Calculations on BiAsO3 [P21/c] with r2SCAN meta-GGA yield a formation energy per atom of -1.29 eV/atom.

With r2SCAN meta-GGA, we obtain for phosphorus oxynitride [Cc] a formation energy per atom of -1.23 eV/atom. In experiments on PON (alloy, I-42d), the formation enthalpy is -371.7 kJ/mol (298 K, high-temperature solution calorimetry in sodium molybdate melt).

With r2SCAN meta-GGA, we obtain for CaScB12 [P4/mmm] a formation energy per atom of -0.37 eV/atom.

With r2SCAN+rVV10, we obtain for Na2TlSn2Cl7 [Imm2] a formation energy per atom of -1.48 eV/atom.

Calculations on Ca2PuHfN4 [P2/m] with r2SCAN meta-GGA yield a formation energy per atom of -1.61 eV/atom.

With r2SCAN+rVV10, we obtain for GdYPI2 [P3m1] a formation energy per atom of -1.75 eV/atom.

Calculations on UPdGa [P-62m] with r2SCAN meta-GGA yield a formation energy per atom of -0.55 eV/atom.

Calculations on MnCu14Zn [Amm2] with r2SCAN meta-GGA yield a formation energy per atom of 0.00 eV/atom.

Calculations on Ce4PuN5 [I4/mmm] with r2SCAN meta-GGA yield a formation energy per atom of -1.66 eV/atom.

Calculations on K3ScTe3 [C2/m] with r2SCAN+rVV10 yield a formation energy per atom of -1.33 eV/atom.

With r2SCAN+rVV10, we obtain for HgFeCl14 [C2] a formation energy per atom of -0.42 eV/atom.

Calculations on Tl5YTe4 [C2/m] with r2SCAN+rVV10 yield a formation energy per atom of -0.66 eV/atom.

With r2SCAN+U, we obtain for ErCu(TeO3)2Cl [P21/c] a formation energy per atom of -1.82 eV/atom.

Calculations on KTl2TiCl6 [P-1] with r2SCAN+U+rVV10 yield a formation energy per atom of -1.69 eV/atom.

Calculations on Tl2ScPuS4 [P2/m] with r2SCAN+rVV10 yield a formation energy per atom of -1.54 eV/atom.

Calculations on SrAgZn [Imm2] with r2SCAN meta-GGA yield a formation energy per atom of -0.27 eV/atom.